First-principles data

DFT-PBEsol predicts that Mn2InGe (I4mm, #107) (remark: without LO-TO splitting) has a highest Γ-point phonon frequency of 365 cm⁻¹. DFT-HSE06 predicts that SiMoO5 (C2/c, #15) has a maximum phonon frequency at Γ (simulation cell) of 1097 cm⁻¹. DFT-r2SCAN gives TiZrB2 (Amm2, #38) (in the TiTaB2 lattice) an EPC constant λ of 0.400 and an electronic mean free path ℓ at 300 K of 5.174 nm. MACE-MPA-0 (machine-learned potential) gives Sn3Se2Te (P2_1/m, #11) a V/N of 29 Å³/atom. r2SCAN+SOC gives BaCu4P2 (R-3m, #166) a DOS within ~0.2 eV of EF of 0.234 states/eV per atom. DFT-r2SCAN predicts that MoSi2-type Au2Al (+0.5% (001) biaxial strain) has a unit-cell parameter a of 3.361 Å, a unit-cell edge length c of 8.739 Å, a density ρ of 14.16 g/cm3, an average distance from each atom to its closest neighbor of 2.742 Å, a smallest first-neighbour distance of aluminum of 2.743 Å and a longest Al–neighbour distance in the first coordination sphere of 3.361 Å. MS2 predicts that Cs2CaI4 (I4/mmm, #139) (remark: doubtful: it includes the strain energy of another functional's geometry) has a formation energy of -1.8 eV/atom. DFT-PBEsol predicts that Cs4HFBr2 (P2/m) (remark: doubtful) has a hole effective mass (harmonic mean over directions) of 1.817 m0. mBEEF predicts that BaSr2CaSe4 (P2/m, #10) has a formation energy of -2.2 eV/atom. PET-MAD-S 1.6 (machine-learned potential) predicts that Rh7Ga (Fm-3m, #225) (remark: without LO-TO splitting) has a highest Γ-point phonon frequency of 271 cm⁻¹. DFT-HSE06 predicts that chalcopyrite CuGaSe2 ([100] axis strained uniaxially by +0.8%) has a lowest zone-centre optic mode frequency (negative when imaginary) of 63.67 cm⁻¹. r2SCAN+rVV10 predicts that NaMnSb (P4/nmm) (-1% uniaxial strain along [100]) has a maximum spin magnetic moment on a single atom of 4.451 μB. Experimentally, unstrained NaMnSb (P4/nmm) has an ordered moment of 4.08 μB (powder, for Mn, 24 K, neutron diffraction). OFR2 predicts that ZrTaW2Si2 (Fmm2, #42) has a V/N of 16 Å³/atom. DFT-PBEsol gives Ta8AlGaGe2 (P422, #89) a DOS within ~0.4 eV of EF of 0.595 states/eV per atom. PET-OMat-S (machine-learned potential) predicts that Ca2Rh3Ni (R-3m, #166) ([1-100] axis strained uniaxially by +1%) has a lowest zone-centre optic mode frequency (negative when imaginary) of 101.2 cm⁻¹. r2SCAN+SOC gives Cs2SnP2 (Ibam) a formation energy of -0.5 eV/atom. mBJ predicts that Sc3InN4 (Pm-3m, #221) ([111] axis strained uniaxially by -1%) has a calculated Eg^dir of 1.640 eV. DFT-r2SCAN predicts that GeSi3 (Cmcm) (-0.75% biaxial strain in the (001) plane) has a unit-cell parameter a of 7.707 Å, a length of lattice vector b of 10.89 Å, a unit-cell edge length c of 3.899 Å, a density ρ of 3.185 g/cm3, an average distance from each atom to its closest neighbor of 2.350 Å and a smallest first-neighbour distance of silicon of 2.338 Å. DFT-PBEsol predicts that Cs2SF4Cl2 (I4/m, #87) has a hole effective mass (harmonic mean over directions) of 3.538 m0. GFN1-xTB (tight binding) gives Si7C (Pmm2, #25) (remark: without LO-TO splitting) a highest Γ-point phonon frequency of 562 cm⁻¹. DFT-PBEsol gives Sc2SbSe (R3m) a bulk resistivity at room temperature of 66 μΩ cm. DFT-r2SCAN predicts that Co3Ga2Ge (Cmmm, #65) has a DOS within ~0.2 eV of EF of 0.343 states/eV per atom, a spin polarization near the Fermi level of 25.52 % and a maximum spin magnetic moment on a single atom of 0.756 μB. GW (G0W0 from PBEsol) gives SrMg2O3 (Immm, #71) a calculated Eg^dir of 5.360 eV. PET-OMAD-S (machine-learned potential) predicts that FeSi (Pm-3m, #221) (9 GPa) has a K0 of 284 GPa. In the lab, FeSi (Pm-3m) shows a bulk modulus of 225 GPa (powder, experimental equation of state to 67 GPa).